DFT results

formula & symmetry & case & method & remark & result & measured \\
\hline
TiN(001)/a-HfO$_2$/TiN(001) stack with 5.2 extra O atoms per nm² & - & Hf atom (bonded to 7 O at 2.03 to 2.82 Å; 3.0 Å from the defect's centre; 2.8 Å into the amorphous HfO2 from the electrode's outer plane) at F on N's site (in the electrode's outer plane) in a stack & r2SCAN & one small model of the interface; the stack has a lower, rebuilt form; includes a wider rearrangement of the stack; atoms move off their sites & ground-state net Bader charge on the hafnium atom 2.73 e; on-site electron population difference, core-hole state minus ground state, in bands within ~1 eV of E$_F$ 0.40 & - \\
a free-standing (011) film of 7 cation layers cut from polar orthorhombic (Pca21) ZrO2 & - & polar axis c, bare & HSE06 on r2SCAN+rVV10 geometries & this method missed its lab check; it may have no barrier to the lower form; only metastable; the k-mesh can miss a band edge & ionisation potential from the bulk valence band maximum at the positively polarised face 6.05 eV; ionisation energy from the bulk band edge (polarisation's negative face) 7.83 eV & - \\
Si$_3$N$_4$ (amorphous, surface NH$_2$: 4.3 nm⁻², surface NH: 4.3 nm⁻²) & - & etch step (*N)2SiF2 + H2O(g) → (*N)SiF2(OH) + *NH (H2O breaking the Si-N back bond; once the site has reacted with 1 HF; the site also has a dative bond to *NH), at the Si that starts bonded to F at 1.64, F at 1.68, N at 1.86, N at 1.96 and N at 1.97 Å, whose 1.96 Å bond breaks, 1.16 nm² cell & HSE06-D3(BJ)//r2SCAN+rVV10 & not checked against measurements; one patch of a glass that a learned potential made; one site of one small amorphous model; the surface is metastable, as it has a lower form & reactant adsorption energy (negative if bound) -0.68 eV & - \\
CH$_3$C(O)NCH$_2$* on Rh(111) & - & - & rev-vdW-DF2 & this method missed its lab check & binding energy to the surface (negative if bound) -2.47 eV; ΔE$_{form}$ (ref. CH$_4$(g), NH$_3$(g), H$_2$O(g), H$_2$(g)) 2.48 eV & - \\
formation of cyclo[C(CH$_2$CH$_3$)CH$_2$CHCHCHCH]* and H* from cyclo[C(CH$_2$CH$_3$)CH$_2$CH$_2$CHCHCH]* on the Ru(10$\bar{1}$1) facet & - & - & rev-vdW-DF2 & - & transition-state C–H bond length for the bond being broken 1.39 Å; abs(ν$_{imag}$) at the TS, rigid slab 485 cm-1; transition-state net Bader charge of the adsorbate -0.39 e; E$_{ZPE}$(TS) − E$_{ZPE}$(IS) -0.06 eV & - \\
NiSi2 & Fm-3m & randomly placed Si vacancies, 2.9 per 100 lattice sites, or 4% of the Si sites & PBEsol & - & minimum Ni–Ni nearest-neighbor distance 3.63 Å; d$_{min}$(Ni–Si) 2.24 Å; minimum Si–Si nearest-neighbor distance 2.62 Å & - \\
amorphous InGaZnO4 of low density (5.24 g/cm³) & - & O atom (neighbours Ga at 1.90 Å (which has 4 O), Ga at 1.96 Å (3 O), Ga at 1.99 Å (4 O); 2.03 Å from the defect) at an O vacancy (charge 0; the missing O was bonded to 2 Ga and 1 Zn; nearest metals Ga at 1.7 Å, Ga at 1.8 Å, Zn at 1.9 Å, Zn at 2.9 Å and Zn at 3.6 Å) & LAK with a full core hole on r2SCAN geometries & such values missed their lab check; a learned potential made the glass & O K-edge absorption onset shift relative to the same atom without the defect -0.22 eV; change in oxygen K-edge X-ray absorption centroid energy from that of the same atom without the defect -0.21 eV & - \\
a free-standing (100) film of 6 cation layers cut from non-polar orthorhombic (Pbcn) HfO2 & - & indexed on a 4.9 × 5.7 × 5.2 Å cell, with 1 × (O replaced by NH) on each face per 30 Å² cell & one-shot HSE06 on r2SCAN+rVV10 orbitals and geometries & not checked against measurements & surface energy per unit area (mean of both faces, relative to the crystal and free NH3 and H2O at 0 K) 2.6 J/m^2; relative energy ΔE with the bulk m-phase (P21/c) and isolated NH$_3$ and H$_2$O at 0 K as reference states 882.8 meV per cation; energy of the uncleaved crystal above the bulk monoclinic phase (space group P21/c) 65.4 meV per cation; substitution energy relative to the clean slab, per O replaced by NH, with NH$_3$ as reactant and H$_2$O as by-product (negative if exothermic) 1.292 eV & - \\
clean (001) surface of silicon with 2×1 periodicity & - & reaction AsH3(g) → AsH2* + H* (dissociative adsorption) at the two atoms of one dimer (bare Ge and bare Ge), 2.36 nm² surface cell & r2SCAN+rVV10 & - & interatomic distance of the newly created As-Ge bond in the reaction product 2.44 Å; interatomic distance of the newly created H-Ge bond in the reaction product 1.53 Å & - \\
reaction Co(iPr-amd)* → Co* + iPr-amd* on Si-terminated CoSi2(111) & - & iPr-amd: N,N'-diisopropylacetamidinate & RPBE//rev-vdW-DF2 & this method puts whole depositions too far uphill & ΔE$_{rxn}$ (species adsorbed separately) 0.81 eV & - \\
BuOH adsorbed on hydroxylated α-Al2O3(0001), with 15.3 bridging OH per nm² & - & coverage 0.73 per nm², intact & HSE06-D3//r2SCAN+rVV10 & not checked against measurements & ΔE$_{ads}$ (negative means binding) -0.97 eV & - \\
interstitial Cl in a non-crystalline In-Ga-Zn mixed oxide (In:Ga:Zn = 3:2:1 by moles of metal) & - & at a site where it rests at charge -1 as a chloride ion, with Cl bonded to In at 2.56 Å, Zn at 2.64 Å, In at 2.94 Å, Fermi level at the conduction band minimum, against ½Cl2 & HISS & a learned potential made the glass; not checked against measurements; one site in one model & energy of formation for charge state -1 -1.14 eV & - \\
TaSi2 & P6422 & (10-10) surface, outer planes as cut: Si/Si2/Ta/Si2 at depths of 0.0/0.7/1.3/2.0 Å & RPBE//rev-vdW-DF2 & not checked against measurements & work function φ 4.6 eV & TaSi2 (P6422): work function = 4.75 eV \\
amorphous In-Ga-Zn-O (In:Ga:Zn = 4:2:3) & - & O atom (bonded to 3 In and 1 Ga; 2.76 Å from the defect) at an O vacancy holding one H (charge -1; as H on metal; the missing O was bonded to 3 In and 1 Zn; nearest metals In at 1.9 Å, In at 2.2 Å, In at 2.2 Å, In at 2.4 Å and Zn at 2.9 Å) & r2SCAN & such values missed their lab check; a learned potential made the glass; it may ionize in a larger cell; metals trap two of the electrons, and in HSE06 such forms are almost never as stable as charge +1 & ¹⁷O quadrupolar coupling constant C_Q 2.05 MHz; η (EFG) 0.56 & - \\
Cu(111) (clean surface) & - & inhibitor layer of ethanol (bound by EtOH → C2H5O* + ½ H2), 1.48 nm² supercell & optB88-vdW//r2SCAN+rVV10 & r2SCAN+rVV10 missed its lab check on layers' densities and losses & coverage-dependent reaction energy per added molecule (4 to 4.7 molecules per nm²) -0.25 eV; coverage-dependent reaction energy per added molecule (4.7 to 5.4 molecules per nm²) 0.02 eV & - \\
In$_2$O$_3$ (amorphous) & - & O atom (neighbours In at 2.04 Å (which has 5 O), In at 2.24 Å (5 O), In at 2.26 Å (6 O), In at 2.29 Å (7 O); 2.7 Å from the defect) at an O vacancy (charge 0; the missing O was bonded to 4 In; nearest metals In at 1.6 Å, In at 1.8 Å, In at 2.4 Å, In at 2.5 Å and In at 3.7 Å) & r2SCAN & not checked against measurements; a learned potential made the glass; with the core hole its sign may differ & O 1s binding energy shift in the initial-state approximation, relative to the O mean in the pristine film 0.58 eV; O 1s BE shift (initial state only, same atom, defective minus pristine) 0.28 eV & - \\
C5H5N adsorbed on clean Al(111) & - & coverage 0.91 × 10¹⁴ cm⁻², molecular state & rev-vdW-DF2 & the same calculation in r2SCAN+rVV10 missed its lab check & ΔE$_{ads}$ (negative means binding) -0.89 eV & - \\
gas-phase dissociative electron attachment e⁻ + BCl(OtBu) → BCl⁻ + OtBu & - & - & PBE0-D3(BJ)//ωB97X-D3(BJ) & not checked against measurements & reaction threshold energy from thermochemistry at 0 K 4.27 eV & - \\
MoOBr$_4$* → MoBr$_4$* + O* on the Si-terminated tetragonal MoSi$_2$(112) surface & - & - & RPBE//rev-vdW-DF2 & this method puts whole depositions too far uphill; the surface itself rearranges & ΔE$_{rxn}$ (species adsorbed separately) -0.06 eV & - \\
reactant complex of the gas-phase abstraction Ir(EtCp)(chd) + OH → Ir(cyclo[CH2CHCHCHCHCH])(EtCp) + H2O & - & doublet; chd: 1,3-cyclohexadiene & ωB97X-D3(BJ) & - & C-H internuclear distance for the bond broken in going from reactants to products 1.10 Å; Mayer bond order of the C–H bond broken in the reaction 0.92; r_O–H (bond formed during the reaction) 2.36 Å; O-H Mayer bond order (bond formed by the reaction) 0.00 & - \\
Ga$_2$O$_3$ (amorphous) & - & O atom (bonded to 3 Ga; to 4 Ga without the defect; 3.76 Å from the defect) at an O vacancy (charge 0; the missing O was bonded to 3 Ga; nearest metals Ga at 1.7 Å, Ga at 1.9 Å, Ga at 3.1 Å, Ga at 3.2 Å and Ga at 3.7 Å) & r2SCAN & not checked against measurements; a learned potential made the glass; includes a lasting rearrangement of the glass; with the core hole its sign may differ & O 1s binding energy shift in the initial-state approximation, relative to the O mean in the pristine film 0.54 eV; O 1s BE shift (initial state only, same atom, defective minus pristine) -0.12 eV & - \\
YMgGa & P$\bar{6}$2m, No. 189 & after r2SCAN structural relaxation & LAK + Boltzmann transport with a constant relaxation time & the same calculation in r2SCAN missed its lab check on Hall coefficients for a constant mean free path; the mean Hall coefficient's sign depends on the scattering that is assumed; so anisotropic that a polycrystal's value can lie far from the mean & ordinary Hall effect (OHE) coefficient in a weak a-axis magnetic field at 295 K (negative for electrons) -21.3 ×10⁻¹⁰ m³/C; ordinary Hall coefficient R$_0$ in the low-field limit (T = 295 K, H ∥ c, negative for electrons) 197 ×10⁻¹⁰ m³/C; ordinary Hall effect (OHE) coefficient averaged over orientations at 295 K (weak field, negative for electrons) 51.6 ×10⁻¹⁰ m³/C & - \\
atomic Pt adsorbed on Si-terminated PtSi(011) (axes b < a < c) & - & - & RPBE//rev-vdW-DF2 & the same calculation in rev-vdW-DF2 missed its lab check & formation energy with respect to Pt(s) 0.42 eV & - \\
thermally driven Mo ALD on the Mo(110) substrate with dicarbonyl(cyclopentadienyl)nitrosylmolybdenum dosed first, O$_3$ second and H$_2$ third & - & doses: 10 Pa for 2 s then 100 Pa for 10 s then 100 Pa for 10 s, with 5 s purges & a mean-field microkinetic model on r2SCAN+rVV10//rev-vdW-DF2 (worse than guessing on published processes) & this model missed its lab check; the model has no sink for the precursor's carbon, so any that stays limits growth; saturation is unsure, as dense layers rebuild the surface; self-limited growth, with solid MoO2 favoured & net per-cycle Mo growth at 300 °C 0.58 atoms/nm² & - \\